Simulation summary

Calculations on the (10-10) surface of trigonal Sn₄AuPd₆Cu (space group P-3m1, #164) (11.7 Å thick) with DFT-PBEsol yield an electronic DOS in a window of about ±0.2 eV centered on the Fermi energy of 0.432 states/eV per atom.
With DFT-HSE06, we obtain for K2Pd2CoS4 (space group Fmmm) a maximum local spin moment of 1.086 Bohr magnetons.
Calculations on the (11-20) surface of AuIn2Sn2Sb (space group R-3m) (5.4 Å film) with HSEsol yield a calculated bandgap of 0.00 eV.
Calculations on monoclinic NbZr₅C₆ (space group C2/m, #12) with DFT-PBEsol yield a calculated bandgap of 0.00 eV.
Calculations on the neutral Sn vacancy in triclinic SnPbS₂ (space group P-1, #2) (32-atom host supercell, chemical potentials taken from the elemental phases) with DFT (LDA) (remark: doubtful: it includes the strain energy of another functional's geometry) yield a defect formation enthalpy ΔHf of 1.33 eV.
With DFT-r2SCAN, we obtain for the (110) surface of cubic InRu₂Ta (space group Fm-3m, #225) (4.5 Å thick) a mean nearest-neighbor separation of 2.547 angstrom, a slab thickness between the outermost nuclei of 3.083 angstrom and a min. internuclear distance of 2.456 angstrom.
With DFT-HSE06, we obtain for the neutral Ba vacancy (next to 8 Si and 4 Zn) in orthorhombic ZnBa₂Si₃ (space group Fmmm, #69) (24-atom host supercell, chemical potentials taken from the elemental phases) (remark: doubtful: it includes the strain energy of another functional's geometry) a defect formation enthalpy ΔHf of 2.26 eV.
Calculations on a 2D sheet of monoclinic WNbS₂Se₂ (space group C2/m, #12) (1L nanosheet) with r²SCAN+D3(BJ) yield a mean nearest-neighbor separation of 2.457 angstrom, a vertical height h between the lowest and highest atoms of 3.425 angstrom, a lattice constant a of 3.328 angstrom and a b-axis lattice constant of 5.755 angstrom.
Calculations on Ga replacing N in cubic AgBC₄N₄ (space group P-43m, #215) (1 of 16 replaced) with HISS yield a calculated widest band gap in the vicinity of the Fermi level of 3.493 eV, a calculated E_LUMO − E_HOMO of 3.493 eV, a net μ_spin per cell of 2 Bohr magnetons and a maximum local spin moment of 0.810 Bohr magnetons.
Calculations on P substituting for Te in MgTe (space group F-43m) (1 in 16) with PET-OMat-S (machine-learned potential) yield a substitution energy of 1.19 eV.
Calculations on tetragonal Pd₈Mo (space group I4/mmm, #139) with r²SCAN-L yield a calculated bandgap of 0.00 eV.
With DFT-HSE06, we obtain for monoclinic Rb₂Se₂O₇ (space group C2/c, #15) a calculated widest band gap in the vicinity of the Fermi level of 5.473 eV and a calculated E_LUMO − E_HOMO of 5.473 eV.
With DFT-PBEsol, we obtain for a (001) slab of Pd₃Mo₂ (around 10 Å thick, {100} surface in the parent cubic setting, substitutional Pt on the outermost Pd sites) a mean nearest-neighbor separation of 2.677 angstrom, a vertical height h between the lowest and highest atoms of 7.783 angstrom and a nearest-neighbour distance from a substitution site to the rest of the slab of 2.667 angstrom.
With DFT-PBEsol, we obtain for a neutral Nb antisite on the Ta site in hexagonal NbTaCN (space group P6₃mc, #186) (32-atom host supercell, chemical potentials taken from the elemental phases) a defect formation enthalpy ΔHf of 0.00 eV.
With r²SCAN+rVV10, we obtain for W replacing Au in cubic CuAu₃ (space group Pm-3m, #221) (1 of 24 replaced) an electronic DOS in a window of about ±0.4 eV centered on the Fermi energy of 0.398 states/eV per atom.
Calculations on a 2D sheet of triclinic Sn₂S₃Se (space group P-1, #2) (1L nanosheet) with r²SCAN+D3(BJ) (remark: doubtful) yield a harmonic average of the effective mass of holes over crystal directions of 0.482 m0.
With DFT-PBEsol, we obtain for the (010) surface of monoclinic Li₃SbO₄ (space group P2/c, #13) (12.2 Å thick) a γ_surf of 2.04 J m-2.
Calculations on the (110) surface of tetragonal CrMo₃Nb₄ (space group P4/mmm, #123) (4.5 Å thick) with DFT-HSE06 yield an electronic DOS in a window of about ±0.2 eV centered on the Fermi energy of 0.648 states/eV per atom, a spin polarization ratio near the Fermi energy of 3.73 % and a maximum local spin moment of 2.995 Bohr magnetons.
With DFT-r2SCAN, we obtain for the (010) surface of orthorhombic BaO₃ (space group Aea2, #41) (3.6 Å thick) an electron affinity χ of 1.28 eV.
With DFT-r2SCAN, we obtain for the neutral Ta vacancy (next to 5 Si, 6 Ta and 4 Ti) in orthorhombic Ta₅Ti₅Si₆ (space group Amm2, #38) (32-atom host supercell, chemical potentials taken from the elemental phases) a defect formation enthalpy ΔHf of 3.24 eV.
In the lab, KCO2H (Cmcm) shows a formation enthalpy of -679.7 kJ/mol (298.15 K, critically evaluated thermochemical data). Calculations on KCO2H (space group Cmcm) with DFT-PBEsol yield a formation energy from the elements of -1.33 eV atom⁻¹.
With DFT-HSE06, we obtain for the (100) surface of orthorhombic Hg₂CdSeTe₂ (space group Cmc2₁, #36) (20.2 Å thick) a calculated minimum vertical band gap of 1.066 eV.
Calculations on tetragonal LuLiF₄ with DFT-PBEsol yield an effective mass of electrons of 0.55 m0.
With DFT-PBEsol, we obtain for trigonal MnRa₂F₆ (space group P-3m1, #164) a maximum local spin moment of 4.521 Bohr magnetons.